Simulation summary

- ScGaYAlN4 (#6): GGA-PBEsol calculated largest gap near EF 1.783 eV, calculated energy gap between occupied and unoccupied states 1.783 eV
- α-cristobalite silica, (001) facet, d_slab = 5.3 Å: GGA-PBE surface energy γ 1.9 J/m^2; vs measured: SiO2 (phase not stated): mean surface energy = 0.307 J/m² (silica)
- DyPtBi (F-43m): r2SCAN meta-GGA electronic density of states near the Fermi level (within about 0.2 eV) 2.519 states/eV per atom, avg. Fermi velocity vF 0.498 10⁵ m/s, spin polarization near EF -94.62 %, highest spin moment of any atom 4.856 μ_B
- YSc2InN4 (#99), -0.75% biaxial strain in the (001) plane: GGA-PBEsol calculated largest gap near EF 0.298 eV, calculated energy gap between occupied and unoccupied states 0.298 eV
- CoAl (C2/m), (010) surface, 5.8 Å film: GGA-PBE magnetic moment 0.5 μB/atom
- 1T-TiSe2 (P-3m1), sheet, 4 layers: GGA-PBE electronic density of states near the Fermi level (within about 0.2 eV) 0.302 states/eV per atom
- ordered Sb2S1.5Te1.5 (#8), (010) facet, d_slab = 8.2 Å: HSE06 hybrid DFT calculated electronic band gap 1.4 eV
- ordered NbWS3.5Se0.5 (#6), neutral V_S defect (site 7 of 7), 24-site supercell, all Δμ = 0 relative to the elemental phases: PET-MAD-S 1.6 (machine-learned potential) (remark: doubtful: it includes the strain energy of another functional's geometry) E_f 3.5 eV
- Sn2S3Se (P21/m): SevenNet-0+D3(BJ) (machine-learned potential) V/N 23 Å^3/atom
- SrNb3O6 (#160): GGA-PBEsol V/N 12 Å^3/atom
- HfTaS2Te2 (#10): DFT-LDA (remark: doubtful: it includes the strain energy of another functional's geometry) formation energy per atom -1.0 eV/atom
- rhombohedral cesium germanium tribromide, (11-20) facet, d_slab = 12.0 Å: PBE0@PBE calculated minimum vertical band gap 3.711 eV
- Ga3As2Sb (#44), (010) facet, d_slab = 18.8 Å: PET-OMAD-S (machine-learned potential) surface energy γ 0.7 J/m^2
- Fe2PdCo3Ni3 (#157): DFT-LDA electronic density of states near the Fermi level (within about 0.4 eV) 1.216 states/eV per atom, spin polarization near EF -53.65 %, highest spin moment of any atom 2.500 μ_B
- Sr2CuO3 (distrontium cuprate) (#71), (001) facet, d_slab = 12.7 Å: GGA-PBE (remark: doubtful) electronic density of states near the Fermi level (within about 0.2 eV) 0.118 states/eV per atom
- ordered In0.5Ga0.25Al0.25Sb (#160), Zn_Ga defect, substituted fraction x = 1/4: GGA-PBEsol unit-cell edge length a 4.458 Å, cell parameter along the c axis 44.01 Å, average distance from the dopant site to its 4 nearest neighbors 2.638 Å, relative variation of the volume per atom -0.639 %
- Cd2ZnSTe2 (#156), neutral Te_Cd defect (next to 3 S and 1 Te), 24-atom supercell: GGA-PBEsol mean outward relaxation of the nearest neighbours around the defect 0.130 Å, max. displacement of host atoms 0.180 Å
- chalcopyrite copper gallium diselenide, (110) facet, d_slab = 9.8 Å: GGA-PBEsol surface energy γ 0.4 J/m^2
- VMoC (#119): GGA-PBEsol B0 231 GPa
- Zr3TiCo4Sb4 (P-43m): PET-OMat-S (machine-learned potential) B0 133 GPa
- hexagonal lanthanum oxysulfide (#164), (11-20) facet, d_slab = 10.2 Å: optB86b-vdW electron affinity χ 2.1 eV
- ordered Mg0.5Zn0.5Se (#156), (11-20) facet, d_slab = 8.3 Å: PBE+D3(BJ) electron affinity χ 3.7 eV
- β-indium monoselenide: r2SCAN+D3(BJ)-ATM calculated largest gap near EF 0.867 eV, calculated energy gap between occupied and unoccupied states 0.867 eV; vs measured: band gap = 1.34 eV (12 K, photoluminescence)
- ordered Pt5CdAs0.5P0.5 (#139): GGA-PBEsol (remark: doubtful: it includes the strain energy of another functional's geometry) formation energy per atom -0.2 eV/atom
- Ca3Hg2, film, in (100) orientation,, ~8 Å thick, outermost Hg replaced by Mg: GGA-PBE work function 3.0 eV
- CoPdGe2 (#31), (100) facet, d_slab = 6.8 Å: GGA-PBEsol work function 4.6 eV
- Pt3Hg (#221), (111) facet, d_slab = 9.3 Å: r2SCAN meta-GGA mean nearest-neighbour distance 2.791 Å, film thickness (nucleus to nucleus) 7.719 Å, minimum interatomic distance 2.769 Å
- Fe4C (#221), O_C defect, O doping level: 25%: BLYP electronic density of states near the Fermi level (within about 0.4 eV) 1.013 states/eV per atom, spin polarization near EF -55.45 %, total magnetic moment per cell 39.41 μ_B, highest spin moment of any atom 2.959 μ_B
- MnZn (Pm-3m): PET-OMat-S (machine-learned potential) V/N 14 Å^3/atom; vs measured: volume = 14.47 Å³/atom (diffraction)
- ordered Hf0.25Zr0.5Ti0.25Si2 (#8), neutral Ti_Zr defect, 24-site supercell, all Δμ = 0 relative to the elemental phases: GGA-PBE E_f 0.5 eV
- Mg2SnPBr3 (#123): r2SCAN meta-GGA V/N 26 Å^3/atom
- WMoO5 (#38), (010) facet, d_slab = 7.5 Å: r2SCAN meta-GGA (remark: doubtful) electronic density of states near the Fermi level (within about 0.2 eV) 0.287 states/eV per atom